DFT results

CoCuAl in I4mm / PET-OMat-S (machine-learned potential) / single-crystal elastic constant C44 113.6 GPa / ν$_{H}$ 0.306 / polycrystalline longitudinal sound velocity 5.917 km/s / transverse elastic wave velocity in the polycrystal 3.127 km/s / Debye temperature from elastic constants 455.3 K
intermetallic HfAu$_{4}$ in I4/m, -0.5% axial strain in the [001] direction / GGA-PBEsol / mean atomic volume 17.4 A^3/atom
intermetallic TaW$_{5}$ in Cmmm, under 6 GPa pressure / EAM (force field) / mean atomic volume 15.8 A^3/atom
HfTiSb in P4/nmm / LDA / density of electronic states g(E) within roughly 0.2 eV on either side of the Fermi level 0.574 states/eV per atom
intermetallic V$_{2}$MoAu in P4/mmm / r²SCAN / in-plane ρλ product 8.452 10⁻¹⁶ Ω m²
SnZnS$_{2}$ (tin zinc sulfide) in R3m, (0001) plane strained biaxially by -0.75% / HSE / calculated minimum direct band gap 1.912 eV
VGe2 in I4/mmm, +5.4% shear strain between [001] and [110] / GGA-PBEsol / lowest zone-center optical phonon frequency (negative if imaginary) 171.6 cm-1
Ta2Co in I4/mcm, -1% biaxial strain in the (110) plane / GGA-PBEsol / lowest zone-center optical phonon frequency (negative if imaginary) 98.26 cm-1
Ca$_{4}$N$_{2}$BrI in R-3m / r²SCAN / hole effective mass m$_{h}$* harmonically averaged over directions 0.823 m_e
fluorite-type PtSn$_{2}$, (110) plane strained biaxially by +1.2% / optB88-vdW / mean atomic volume 24.7 A^3/atom; vs experiment: unstrained PtSn2 (Fm-3m): volume = 22.25 Å³/atom (diffraction)
wurtzite CdSe in P63mc / r²SCAN / lowest zone-center optical phonon frequency (negative if imaginary) 33.96 cm-1
Ge$_{2}$Y$_{2}$S$_{5}$ in P-3m1 / revTPSS / m$_{e}$* 0.31 m_e